Computed values

At the PBE0-D3(BJ)/SMD//B3LYP-D4 level, the aqueous reaction Si(OH)(CH3)(OSiH3)2 + H2O2 → Si(OH)(OCH3)(OSiH3)2 + H2O (undissociated molecules at 1 mol/L in pure water, no explicit solvent) (remark: checked against only a few measurements) shows a ΔG at 25 °C of -315.8 kJ mol⁻¹.
According to r²SCAN ΔSCF on HSE06 geometries, an O atom (bonded to 3 Al at 1.80 to 1.88 Å; 2.7 Å from the defect's centre; 1.4 Å into the amorphous Al2O3 from the interface) at an O vacancy with added 2 F (charge 0; 0.9 Å into the amorphous Al2O3 from the interface) in a stack of amorphous Al2O3 film on a β-Ga2O3(-201) substrate (remark: atoms' shifts narrowly missed their lab check; one small model of the interface; the glass has partly ordered) has an O 1s CLS vs. the same atom with the defect absent of -0.34 eV.
At the DFT (r2SCAN) level, the (V_N–P_N) defect complex in GaN (charge +1, C1 symmetry, atom: the defect's P, with 4 Ga as neighbours) shows a highest single-atom vibrational wavenumber with all other atoms frozen of 441 cm⁻¹, a middle principal Einstein frequency of the atom with the rest of the lattice held fixed of 434 cm⁻¹ and an Einstein wavenumber along the softest principal axis (all other atoms fixed) of 408 cm⁻¹.
At the r²SCAN+rVV10 level, a single Fe adatom on bare β-Si3N4(0001) (remark: the surface is metastable, as it has a lower form) shows a shortest distance to an N atom at the most stable adsorption site of 1.98 Å, a perpendicular height over the clean surface's highest atom, in the most favorable site of 0.09 Å, a Bader partial charge at the energetically preferred site of 0.99 e and an absolute Hirshfeld spin moment of the adatom at its most stable site of 3.06 μ_B.
According to ωB97M-V/SMD//B3LYP-D4 with 12 explicit outer waters plus a DLPNO-CCSD(T) correction found without them, the formation of [Rh(NH3)6]³⁺ from [Rh(NH3)5(H2O)]³⁺ and NH3 in water with loss of H2O (remark: the same calculation in ωB97M-V/SMD missed its lab check; the method's mean absolute error on like measurements is 2.3 log units) has a log stability constant (log₁₀ K) at 25 °C of 7.2.
According to PBEsol on r²SCAN geometries, one impact of a neutral 25 eV Ar atom on initially bare TiN(100), after adding 8.4 O per nm² (normal incidence aimed 1.91 Å from O and 0.89 Å from N, these being 0.2 Å above and 2.0 Å below the top respectively, slab at 0 K, at F_max on the projectile) (remark: not checked against measurements; one trajectory, not a mean) has a potential energy referenced to the undisturbed surface and a distant projectile of 13.59 eV.
At the ωB97M-V//ωB97X-D3(BJ) level, the gas-phase dissociation NbF5(NMe3) → NbF4(NMe3) + F (remark: not checked against measurements) shows a BDE at 0 K of 5.29 eV.
At the r²SCAN ΔSCF on HSE06 geometries level, an O atom (bonded to 1 Zn at 1.92 Å and 2 In at 2.03 to 2.12 Å; 2.9 Å from the defect's centre; 5.9 Å into the amorphous In3GaZn2O8 from the interface) at an O vacancy with added N (charge +1; 7.0 Å into the amorphous In3GaZn2O8 from the interface) in a stack of amorphous In3GaZn2O8 capped with amorphous Al2O3 (remark: atoms' shifts narrowly missed their lab check; one small model of the interface; includes a wider rearrangement of the stack) shows an O 1s CLS vs. the same atom with the defect absent of 0.07 eV.
According to HISS, the (V_O–C_O) defect complex in monoclinic HfO2 (on O bonded to 4 Hf at 2.20 Å on average and O bonded to 3 Hf at 2.08 Å on average, magnetization 0 μB per cell at charge +2 and 1 μB per cell at charge +1, not the lowest-energy form at charge +2) (remark: one charge is never the lowest (negative U)) has a mass-weighted displacement ΔQ between charge states +2 and +1 of 5.88 amu^½ Å and a max. atomic displacement, +2/+1 of 0.68 Å.
According to rev-vdW-DF2, an ordered monolayer of the thiol C4H10S (R-SH → RS* + ½ H2, R = butyl) on bare Ru(10-10) substrate (molecular coverage 4.36 nm⁻², 1 per periodic cell) (remark: this kind of calculation missed its lab check; such changes were mostly too negative) has a change in work function after coating (Δφ) of -1.11 eV.
At the DFT (LDA) level, zinc blende Al0.75Sc0.25N with C on 4.17% of the anion sites and O on 4.17% of the anion sites (fully relaxed, single Al36Sc12C2N44O2 SQS) (remark: not checked against measurements) shows a cell length a of 4.464 Å.
According to PBEsol on HSE06 geometries, Hf on Ge's site next to P on Ge's site in alpha-quartz GeO2 in P3121 (charge 0, spin 1/2, about C1 symmetry, nucleus: P with 4 O at 1.53 to 1.56 Å, part of the defect, 3.55 Å from the atom with the most spin) (remark: this charge is never the stable one) has a spin density integrated over the atom's Voronoi cell of 0.003 electrons.
At the r²SCAN+rVV10 on r²SCAN geometries level, the recoil ejection of AlF3 from the surface of fluorinated alpha-Al2O3 (1-102) bearing 8.2 on-top F/nm² and 8.2 bridge-bonded F/nm² (kick along the outward normal to the entire AlF3 group with the ligands it shares with neighbours, 3 Al–O and 4 F–Al surface bonds, Al 1.57 Å beneath the top atom, cell area 1.22 nm², 0 K) (remark: not checked against measurements) shows a frozen-fragment dissociation energy for loss of neutral AlF3 of 11.79 eV.
According to hybrid DFT (HSE06), the (Ta_Zr–Ca_Zr) defect complex in baddeleyite (ZrO2) (charge 0, spin 1/2, about C1 symmetry, nucleus: Ta with 7 O at 1.85 to 2.27 Å, part of the defect, 4.4 Å from the atom with the most spin) (remark: transition-metal guests' couplings missed their lab check; this charge is never the stable one; the PAW potential made test molecules' isotropic parts too large; the isotropic part lacks core polarization; in a test radical the isotropic part was over 25% off the all-electron value) has an isotropic hyperfine interaction parameter for tantalum-181 of 0.01 MHz.
At the hybrid DFT (HSE06) level, an unsaturated bond on a Ga atom bonded to three N atoms, close to the interface of SiO2 on the polar faces of GaN (0.7 Å into the GaN from interface 1, the Ga face, (0001), of GaN against SiO2, total charge 0, reaction: among the atoms of Ga-Cl + H2O, a step that breaks Ga-O, Ga-O and Ga-Cl and forms Ga-Cl, Ga-O and Ga-O) (remark: one path at one site in one model; not checked against measurements) shows an energy of reaction (final minus initial state) of -0.36 eV.
At the transition-state theory on rev-vdW-DF2//r²SCAN+rVV10 level, the reaction N2H4(g) → NH2* + NH2* (dissociative adsorption; NH2 goes to the In rest atom and NH2 to the In adatom) at an adatom and the nearest rest atom (bare In and bare In) on clean In-adatom InN(0001)-(2×2) surface (slab model with a 1.30 nm² lateral cell) (remark: r2SCAN+rVV10 missed its lab check on barriers; a structure isn't fully relaxed) shows a log k (base 10, s⁻¹) referenced to the adsorbed state, T = 400 °C of 6.7, a log k (base 10, s⁻¹) referenced to the adsorbed state, T = 550 °C of 8.0 and a log k (base 10, s⁻¹) referenced to the adsorbed state, T = 700 °C of 8.9.
At the DD-PBE0 on HSE06 geometries level, the point defect Rh_Si in 4H-SiC (4H polytype, charge 0, spin 1/2, on the hexagonal site of Si, about Cs symmetry, nucleus: C with 3 Si at 1.86 to 1.89 Å and 1 Rh at 1.98 Å, 1.98 Å from the atom with the most spin) shows an isotropic ¹³C hyperfine coupling constant of 0.33 MHz, an axial component b of the carbon-13 hyperfine tensor (A∥ = a + 2b) of 5.77 MHz and a spin density integrated over the atom's Voronoi cell of 0.058 electrons.
At the B3LYP-D4/C-PCM level, intermediate 2 of the F⁻-induced Si-Ge bond cleavage of Si(GeH3)(OH)2-GeH3, a cluster model of SiGe, in water (2 further explicit waters, etchant at 1 mol/L, associative path; at this point: with the bond broken and a new group on the center) shows a distance between the central Si and the leaving Ge of 4.127 Å, a new Si–F bond length of 1.629 Å and an angle subtended at the central atom by the added group and the leaving group of 148 degrees.
At the r²SCAN+rVV10 level, a 4-atom antimony cluster supported on clean CoSi2(111) with Si-Co-Si trilayer termination (most stable horizontal arrangement) shows a shortest Sb-Sb bond length in the cluster of 2.99 Å, a shortest distance to a surface Co atom of 2.58 Å, a net Bader charge of the cluster of 0.38 e, a net spin magnetisation of the cluster by Hirshfeld partitioning of 0.0 μ_B and a cluster–support adhesion energy, E_adh (gas-phase cluster fixed in the adsorbed geometry as reference, positive for binding) of 10.55 eV.
According to HSE06+D3(BJ), interstitial H near the interface of amorphous HfO2 on monolayer WS2 (0.4 Å into the monolayer WS2 from interface 2, bonded to 1 O at charge +1, bonded to 1 Hf at charge -1) (remark: one site in one model; one charge is only metastable; this method missed its lab check; includes rebonding) has a mass-weighted displacement ΔQ between charge states +1 and -1 of 8.3 amu^½ Å.
At the DD-PBE0 on r²SCAN+rVV10 geometries level, a superlattice of alternating (001) layers of anatase TiO2 and SnO2 (2/1 cation-plane stacking, zero stress, I41/amd symmetry) (remark: not checked against measurements) shows a calculated band gap of 3.79 eV.
According to HSE06 ΔSCF on r²SCAN+rVV10 geometries, a B atom (bonded to 3 F, and to O of the surface) of intact adsorbed BF3 on Si0.5Ge0.5(100) passivated with OH on the Si end and H on the Ge end of every dimer, switching sides from one dimer to the next in the row (coverage = 0.82/nm2) (remark: its lab check passed, but had no case like this; one random arrangement of the alloy) has a binding energy E_b of the boron 1s level with respect to the vacuum level of the surface without adsorbates (calibrated to one measured line) of 199.07 eV.
According to r²SCAN molecular dynamics, a recoiling P atom in InP in F-43m (bonded to 4 In, 144-atom cell at 0 K, kicked about 3° off [110], 33° from pointing at a bonded neighbour, on a line that passes 0.2 Å from the P atom 4.2 Å ahead) (remark: not checked against measurements; may be off, as a trajectory didn't conserve energy well; from the kinematics of one head-on collision with a free atom) has a minimum hydrogen ion kinetic energy to reach the recoil threshold for any stable defect of 134 eV, a minimum helium ion kinetic energy to reach the recoil threshold for any stable defect of 40.5 eV, a minimum boron ion kinetic energy to reach the recoil threshold for any stable defect of 21.4 eV, a minimum fluorine ion kinetic energy to reach the recoil threshold for any stable defect of 17.4 eV, a minimum argon ion kinetic energy to reach the recoil threshold for any stable defect of 16.7 eV and a minimum arsenic ion kinetic energy to reach the recoil threshold for any stable defect of 19.8 eV.
According to r²SCAN ΔSCF on HSE06 geometries, an O atom (bonded to 2 Si at 1.66 Å with an angle of 165°; 3.2 Å from the defect's centre; 2.8 Å into the amorphous SiO2 from the SiO2/HfO2 interface nearest the channel's lower face) at a Si dangling bond (backed by two Ge and one Si) with added F (charge 0; at the Si0.75Ge0.25/SiO2 interface at the channel's lower face) in a stack of HfO2/SiO2 on Si0.75Ge0.25(001) strained to Si (remark: atoms' shifts narrowly missed their lab check; one small model of the interface; the alloy is an ordered stand-in) has an O 1s CLS vs. the average BE in the interior of the defect-free a-SiO2 layer atop the channel of 0.45 eV.
At the RPBE//rev-vdW-DF2 level, breakdown of CCF2 already adsorbed on rhodium (100) into CF2* and adsorbed C (remark: not checked against measurements) shows a surface reaction energy ΔE, each adsorbate in its own cell of -0.51 eV.
At the r²SCAN+rVV10//rev-vdW-DF2 level, the reaction H2* → 2 H* on Al-terminated Al3Ta(110) precovered with 8.6 Cl per nm² (1.4 nm² cell) (remark: the same calculation in rev-vdW-DF2 missed its lab check on clean surfaces' barriers; the surface itself rearranges; the layer has a lower arrangement that the search missed; may include a further rebuilding of the surface; the saddle is mainly another motion than the bond's breaking) shows a barrier height from the adsorbed reactant to the transition state of 0.75 eV.
According to HSE06 on r²SCAN geometries, a Zn atom (bonded to 4 O; 3.78 Å from the defect) at interstitial H (charge -1; as H on metal; nearest metals Zn at 1.7 Å, Zn at 1.8 Å, Ga at 3.0 Å, Ga at 3.1 Å and Ga at 3.1 Å) in amorphous oxide of Ga and Zn in the atomic ratio 1:1 (remark: such values missed their lab check; a learned potential made the glass; usually not the lowest form at this charge) has a nuclear quadrupole coupling constant C_Q of ⁶⁷Zn of 34.6 MHz.
According to HSE06 on r²SCAN geometries, interstitial Fe in a-SiCN:H with 39 at.% H (+2 charge state, Fermi level at the middle of the gap, averaged over supercells using the most stable site in each) (remark: not checked against measurements; the glass is a bond-switching model; the glass settled further in some cells) has a solution energy relative to a free Fe atom of -0.49 eV.
According to RPBE at r²SCAN's lattice, the point defect C_As in cubic BAs in F-43m (charge -1, Td symmetry, local vibrational mode: the highest of 4, 3-fold degenerate) (remark: may lie within the host's longitudinal optical band) has a harmonic wavenumber for a supercell of 64 lattice sites with single-k-point sampling of 734 cm⁻¹.
According to HISS, near-interface Hf_Al in an a-HfO2/a-Al2O3 stack (5.1 Å into the amorphous Al2O3 from interface 1, at a site bonded to 5 O, Fermi level at the VBM of amorphous HfO2, against hcp Hf and fcc Al) (remark: one site in one model; a hybrid's energy for a metal is a doubtful reference; not checked against measurements) has a formation energy for a defect charge of +1 of -5.25 eV.
According to r²SCAN+rVV10, the reaction Ge-Se + H2 → Ge-H + H-Se of one molecule with one Ge-Se bond in GeSe in non-crystalline form (at one 2.4 Å bond picked as typical, with the attacked Ge bonded to 2 Se and 2 Ge, and the leaving Se to 2 Ge at an angle of 96° to the bond, with the molecule beside it, before it reacts) (remark: a learned potential made the glass) has a Ge–Se distance (attacked atom to leaving atom) of 2.39 Å, a distance between the attacked Ge and the attacking H of the molecule of 3.96 Å, a distance between the attacking H of the molecule and the transferred H of 0.75 Å and a leaving Se–transferred H separation of 5.70 Å.
According to RPBE on r²SCAN geometries, AlOs in Pm-3m has an E_form of -0.36 eV atom⁻¹. Experimentally, AlOs (Pm-3m) has a formation enthalpy of -77 kJ/mol (powder, direct synthesis calorimetry).